monoclinic InAl3Zn4La4 (#6)
functional: r2SCAN
cell volume per atom: 24 A^3/atom

orthorhombic AlPtMo (#65)
functional: HSE06
cell volume per atom: 15 A^3/atom

CN6O (Pnma), +0.75% biaxial strain in the (001) plane
functional: rev-vdW-DF2
remark: doubtful: the pseudopotential, basis or grid may have caused an error
cell volume per atom: 13 A^3/atom
expt.: unstrained CN6O (Pnma): volume 13.58 Å³/atom (150 K, diffraction)

rhombohedral La2MgSiSe6 (#148)
functional: PBEsol
cell volume per atom: 24 A^3/atom